Simulation summary

We ran r2SCAN+rVV10 on Ag1 Mo1 (#166) and found that its calculated VBM–CBM gap is 0.0 eV.

We ran PBEsol on Pb5 Se3 Te2 (#12) (-0.5% isotropic strain within the (001) plane) and found that its calculated VBM–CBM gap is 0.3 eV.

We ran r2SCAN on stannite-type Cu2ZnSnSe4 (-1.2% isotropic strain within the (001) plane) and found that its calculated VBM–CBM gap is 0.0 eV. Experimentally, unstrained Cu2ZnSnSe4 (I-4) has a band gap of 0.98 eV (powder, diffuse reflectance).

When O5 Ta1 V1 (#10) is calculated with PBEsol, the calculated VBM–CBM gap is 1.0 eV.

When C3 Nb1 Si2 (#119) (-3% axial strain along [001] at fixed cross-section) is calculated with LAK, the calculated VBM–CBM gap is 0.0 eV.

When a two-dimensional crystal of As1 I3 is calculated with LDA, the calculated VBM–CBM gap is 2.2 eV.

We ran PBEsol on Mo1 Sn2 (#180) (+1.6% biaxial (0001) strain at constant perpendicular cell length) and found that its calculated VBM–CBM gap is 0.2 eV.

When Sc5AlN6 (C2/m) is calculated with HSE06, the calculated VBM–CBM gap is 1.2 eV.

When Fe1 Na4 O3 (#9) (+1% axial strain in the [001] direction) is calculated with revTPSS, the calculated VBM–CBM gap is 0.7 eV.

When In2AlAs3 (P3m1) (on the lattice of In2AlSb3) is calculated with HSE06 (remark: doubtful: the run may have ended in a false, metastable or unconverged electronic or spin state), the calculated VBM–CBM gap is 0.2 eV.

When Cd1 Cu1 Te3 Zn1 (#44) (+0.5% axial strain in the [010] direction) is calculated with PBE, the calculated VBM–CBM gap is 0.0 eV.

When N5 Nb2 Ti2 V1 (#107) is calculated with SCAN, the calculated VBM–CBM gap is 0.0 eV.

When Ga2AlPAs2 (I-4m2) (+1% biaxial strain in the (001) plane) is calculated with HSE06@PBE, the calculated VBM–CBM gap is 1.7 eV.

When Cs1 I3 Sn1 (#127) is calculated with PBE, the calculated VBM–CBM gap is 0.6 eV.

When Al1 Cu1 Pt1 Rh1 (#216) (pressure: 3 GPa) is calculated with r2SCAN, the calculated VBM–CBM gap is 0.0 eV.

When HfSnSi2O8 (Pm) (+3% biaxial strain in the (001) plane) is calculated with AM05, the calculated VBM–CBM gap is 2.1 eV.

When Al1 In1 Sb2 (#115) (under +1.5% shear between [001] and [110]) is calculated with PBE, the calculated VBM–CBM gap is 0.7 eV.

We ran mBJ on zinc-blende AlAs (under +3% shear between [001] and [110]) and found that its calculated VBM–CBM gap is 2.1 eV. Measurements on unstrained AlAs (zincblende, F-43m) find a band gap of 2.15 eV (298 K).

When MgAl2O4 spinel (Fd-3m) is calculated with HSE06@PBE, the calculated VBM–CBM gap is 7.1 eV.

When Pb6Zn2S3Se5 (Pm) is calculated with HSE06@PBE, the calculated VBM–CBM gap is 1.1 eV.

We ran PBE+D3(BJ) on Ba1 C1 Ge1 O1 (#156) (keeping the PbGeCO lattice) (remark: doubtful: the gap is so narrow that the bands may be crossed or inverted) and found that its calculated VBM–CBM gap is 0.1 eV.

We ran PW91 on CaF2-type NiSi2 (+2% isotropic strain within the (001) plane) and found that its calculated VBM–CBM gap is 0.0 eV.

We ran SCAN on a two-dimensional crystal of Ga1 In1 Se2 (biaxial strain ε∥ = +4%) (remark: doubtful: the cell isn't fully relaxed) and found that its calculated VBM–CBM gap is 1.1 eV.

We ran PBE0@PBE on K2 Nb1 O6 Ta1 (#123) and found that its calculated VBM–CBM gap is 4.2 eV. In the lab, KTa0.5Nb0.5O3 (alloy) shows a band gap of 3.6 eV.